Computed values

Formula & Space group & Functional & Remark & Result & measured \\
\hline
LiHo$_{3}$Ge$_{2}$O$_{8}$F$_{2}$ & C2/c & HSE06 & 4f levels left out & theoretical electronic band gap 6.19 eV & - \\
NbV$_{2}$P & Cmcm & r²SCAN & - & ρ 6.70 g/cc; energy relative to competing phases -33 meV/atom; E$_{coh}$ 5.58 eV/atom; D(E$_{F}$) 0.50 per eV per atom & - \\
PrMgGa & P-62m & r²SCAN & - & volume per atom 24.6 Å^3/atom & volume = 24.39 Å³/atom (diffraction) \\
Ba$_{4}$UN$_{4}$(110) surface & C2 & r²SCAN & - & γ$_{surf}$ 0.31 J/m² & - \\